DFT results

Formula & Space group & Case & Method & Remark & Result & experiment \\
\hline
tetragonal CsO2 & I4/mmm & +2% biaxial strain in the (001) plane, other dimensions held & SCAN & - & computed band gap 0.00 eV & - \\
Hf5CN4 & R-3m & - & WC & - & density of states N(E) averaged over approximately E_F ± 0.2 eV 0.292 states/eV per atom & - \\
Li5PS4Cl2 & Amm2 & ε_biax = -0.5% in the (001) plane & HSE06@PBE & - & computed band gap 3.91 eV & - \\
Ni4Pt & R-3m & ε_biax = -2% in the (0001) plane & EAM (force field) & - & energy relative to the unstrained structure 10.79 meV per atom; average in-plane normal stress (+ tensile, − compressive) -7.804 GPa & - \\
cubic BaZrO3 & Pm-3m & -0.8% uniaxial strain along [110] & PBEsol & - & electron effective mass 0.47 mₑ & - \\
scheelite-type zirconium orthosilicate & - & ε_biax = -0.5% in the (001) plane & rigid-ion Morse (force field) & - & energy relative to the unstrained structure 0.964 meV per atom; average in-plane normal stress (+ tensile, − compressive) -3.145 GPa & - \\
WC-type niobium mononitride & - & - & PET-OMAD-S (machine-learned potential) & - & C44 182.3 GPa & - \\
Hf4TiGeSi2O16 & P-4m2 & - & LDA & - & density 7.220 g/cm³; ⟨d_NN⟩ 1.758 Å; lattice parameter along the a axis 6.583 Å; c-axis length 6.085 Å; Ge-site bond length averaged over the 4 nearest neighbours 1.728 Å & - \\
MgZnO2 & R-3m & - & HSE06@PBE & - & computed direct gap E_g,dir 5.212 eV & MgZnO2 (alloy, P63mc): band gap 4.5 eV (film) \\
Mo & Im-3m & - & PBE & - & C44 102.5 GPa; Poisson's ratio (Hill) 0.299; longitudinal acoustic velocity (polycrystalline average) 6.453 km/s; isotropic aggregate V_S 3.454 km/s; Debye characteristic temperature from elastic data 457.6 K & C44 110 GPa (bcc, single crystal, 298 K), Poisson's ratio 0.321 (bcc, 293 K), longitudinal speed of sound 6.475 km/s (293 K), transverse speed of sound 3.4 km/s (293 K), Debye temperature 459 K \\
Ag2TaNbO6 & R-3 & +1% uniaxial strain along [0001] & PBEsol & - & mean strain normal to the load axis -0.357 % & - \\
ordered Al0.5In0.5GaO3 & R3 & - & MACE-MPA-0 (machine-learned potential) & - & G_VRH 84.92 GPa; E_Hill 220.7 GPa; C11 334.8 GPa; C12 148.6 GPa; C13 103.8 GPa; C33 284.6 GPa & - \\
sodium selenite (Na2SeO3) & P321 & ε_biax = +0.75% in the (0001) plane & PBEsol & - & V/N 14.4 Å³ per atom & unstrained Na2SeO3 (P21/c): volume 14.03 Å³/atom (293 K, diffraction) \\
tetragonal PbTiO3 & P4mm & +3% biaxial strain in the (001) plane & SCAN & - & energy relative to the unstrained structure 18.46 meV per atom; average in-plane normal stress (+ tensile, − compressive) 7.587 GPa & - \\
Ru4LaP12 & Im-3 & ε_biax = -1.5% in the (001) plane & PET-MAD-S 1.6 (machine-learned potential) & - & V/N 15.2 Å³ per atom & - \\
WTaSe4 & C2/m & ε_biax = +3% in the (100) plane & LDA & doubtful & density of states N(E) averaged over approximately E_F ± 0.4 eV 0.458 states/eV per atom & - \\
VTiSiGe & Pmm2 & ε_biax = +2.4% in the (001) plane & PBE & - & distance from Ge to its farthest first-shell neighbor 2.830 Å; strain along the (001) plane normal -2.412 % & - \\
carbon (C) & - & nanosheet, in-plane strain: +1%, biaxial & PBEsol & doubtful: the pseudopotential, basis or grid may have caused an error & energy relative to the unstrained structure 5.421 meV per atom & - \\
CoAgCu2 & Pmm2 & +0.8% uniaxial strain along [001] & PBEsol & - & density of states N(E) averaged over approximately E_F ± 0.2 eV 0.879 states/eV per atom; average Fermi velocity 2.956 10⁵ m/s; electron spin polarization in an energy window around E_F -62.18 %; largest on-site spin moment 1.616 μB; energy relative to the unstrained structure 0.172 meV per atom & - \\
Sc2LuN3 & Immm & ε_[001] = +2.4%, uniaxial & MACE-MPA-0 (machine-learned potential) & - & energy relative to the unstrained structure 8.074 meV per atom; uniaxial stress (+ tensile, − compressive) 8.777 GPa & - \\
Sn & Pm-3m & - & r²SCAN & - & V/N 28.6 Å³ per atom & Sn (I41/amd): volume 27.06 Å³/atom (298 K, diffraction) \\
TaLi2AsO6 & R3 & ε_biax = -1.2% in the (0001) plane & PET-OMat-S (machine-learned potential) & - & energy relative to the unstrained structure 2.499 meV per atom; average in-plane normal stress (+ tensile, − compressive) -3.340 GPa & - \\
Sr2SmFe3O8 & P4/mmm & - & PBE+U & - & lattice parameter along the a axis 3.914 Å; c-axis length 11.93 Å & - \\
hexagonal La2O3 & P-3m1 & -3% biaxial strain in the (0001) plane & PBEsol & - & static k value 23.9 & unstrained La2O3 (P-3m1): static permittivity 30 (approximate value) \\
MoPt & P-6m2 & at 8 GPa & LDA & - & density of states N(E) averaged over approximately E_F ± 0.2 eV 0.719 states/eV per atom; average Fermi velocity 5.972 10⁵ m/s & - \\
CdAu4 & R-3m & - & PBE & - & density of states N(E) averaged over approximately E_F ± 0.2 eV 0.301 states/eV per atom & - \\
Cr2Cl5 & C2/c & - & WC & doubtful: it includes the strain energy of another functional's geometry & formation energy from the elements -0.94 eV per atom & - \\
PbFI & - & nanosheet, in-plane strain: -1.5%, biaxial & PBEsol & - & electron affinity χ 4.12 eV & - \\
GaIn6Sb7 & R3m & ε_biax = +0.8% in the (0001) plane & PBE & - & strain along the (0001) plane normal -0.434 % & - \\
ordered SnS1.6Se0.4 & P-3m1 & - & PBE+D3(BJ) & - & lattice parameter along the a axis 3.702 Å; c-axis length 29.20 Å; density 4.830 g/cm³; ⟨d_NN⟩ 2.606 Å & - \\
MoSe2 & - & sheet, +1% uniaxial strain along a shortest lattice vector, other dimensions held & PBE & - & energy relative to the unstrained structure 0.911 meV per atom; in-plane uniaxial stress (+ tensile, − compressive) 1.048 N/m & - \\
NaAgBr2 & P3m1 & - & HSE06@PBE & - & computed band gap 3.02 eV & - \\